First-principles data

formula & symmetry & system & method & remark & result & measured \\
\hline
TiNbO$_{4}$ & I$\bar{4}$m2, no. 119 & ε = +4.5% along [001], all other strain components zero & PBEsol & - & net spin moment 0.11 Bohr magnetons per atom & - \\
InGaS$_{3}$ & C2/m, no. 12 & -2% (100) biaxial strain & PBE & - & calculated direct gap E$_{g}$,dir 0.906 eV & unstrained InGaS3 (P61): band gap = 2.73 eV (imaging spectroscopic ellipsometry) \\
HfTiSiGeO8 & I-4m2 & on the lattice of HfZrSiGeO8 & PBE & doubtful & electron effective mass 3.58 m0 & - \\
CdI2-type HfS$_{2}$ & - & - & HSE06 & - & calculated band gap E$_{g}$ 1.64 eV & band gap = 1.96 eV \\
Zn2SSe & P3m1 & - & PBE & - & lattice parameter a 3.951 Å; unit cell dimension c 12.94 Å; D$_{calc}$ 4.590 g/cc; ⟨d$_{NN}$⟩ 2.399 Å & - \\
CaBe$_{2}$CS & P3m1, no. 156 & +3.6% (0001) biaxial strain & SevenNet-l3i5 (machine-learned potential) & - & elastic strain energy 21.29 meV atom⁻¹; half-trace of the in-plane stress tensor (compression negative) 6.742 GPa & - \\
IrPdSi$_{2}$ & Pmc2$_{1}$, no. 26 & - & PBE & - & average DOS within approximately ±0.2 eV of the Fermi level 0.218 states/eV per atom & - \\
CuAu-type GaInAs$_{2}$ & - & - & PET-OMat-S (machine-learned potential) & - & lowest zone-centre optic mode frequency (negative when imaginary) 52.15 cm^-1 & - \\
Li$_{3}$GaO$_{3}$ & R32, no. 155 & - & MACE-MPA-0 (machine-learned potential) & - & average volume per atom 14.3 Å3/atom & - \\
MoS$_{2}$ & - & nanosheet, strained +1.2% along both in-plane axes & PBEsol & - & calculated direct gap E$_{g}$,dir 1.674 eV & - \\
chalcopyrite BeSiN2 & I-42d & -0.8% uniaxial strain along [001] & PBEsol & - & lowest zone-centre optic mode frequency (negative when imaginary) 435.4 cm^-1; mean electronic dielectric constant ε$_{∞}$ 4.610; direction-averaged n(0) 2.147; birefringence (n$_{e}$ − n$_{o}$) 0.006 & - \\
Sn$_{4}$ZrSe$_{10}$ & P$\bar{3}$m1, no. 164 & - & LDA & - & calculated band gap E$_{g}$ 0.15 eV & - \\